Calculated properties

formula  space group  system  theory  remark  result  measured
CuGaZn  P-62m  at the lattice parameters of IrZnGa  HSE  doubtful  N(E) within ~0.2 eV of EF 0.203 states/eV per atom  -
Br3Pb  C2/m  -  evGW0@PBEsol  -  computed band gap 3.46 eV  -
FeGaLa6O2  Fm-3m  -  r²SCAN  not the ground state; doubtful: the result may have an error that comes from the set-up or the analysis  maximum zone-centre phonon frequency ω_max of the modelled cell 358.6 cm^-1  -
Au5BiF8  C2/m  -  GGA-PBEsol  -  softest optical mode frequency at q = 0 (negative if unstable) -56.44 cm^-1  -
CsCl-type CsAu  Pm-3m  -  r²SCAN  -  lattice parameter along the a axis 4.279 Å; crystal density 6.992 g cm⁻³; mean nearest-neighbor separation 3.706 Å  a = 4.263 Å (X-ray diffraction), density = 7.065 g/cm³ (CsCl type)
Cu2NiO4Zr  P2/m  -  r²SCAN  -  formation energy per atom -1.80 eV/atom  -
Cd2MgS5Zn2  Imm2  +1% (001) biaxial strain  HSE  -  cell volume per atom 22.8 Å3/atom  -
HfNbSi  Ima2  -  revTPSS  -  formation energy per atom -0.77 eV/atom  -
BrGeSr  R-3m  -  HISS  -  electron effective mass m* 0.10 m_0  -
Cs2Nb2TeSSe4  P1  -  r²SCAN  -  formation energy per atom -1.06 eV/atom  -
AlB2N2P  I-4m2  -  GGA-PBEsol  -  electron effective mass m* 0.33 m_0  -
RbScTe2  P6_3/mmc  +0.8% (0001) biaxial strain  GGA-PBEsol  -  total (electronic + ionic) dielectric constant 16.1  -
AlGaIn2NSb3  Pmm2  -  r2SCAN+SOC  -  cell volume per atom 26.4 Å3/atom  -
PdSc2Si2  P4/mbm  -  PET-OMAD-S (machine-learned potential)  -  bulk modulus 114 GPa  -
Mg6RhAg  I4/mmm  -  MN12-L  -  N(E) within ~0.2 eV of EF 0.343 states/eV per atom  -
AgAsCl6Li  C2  -  r2SCAN+SOC  -  formation energy per atom -0.95 eV/atom  -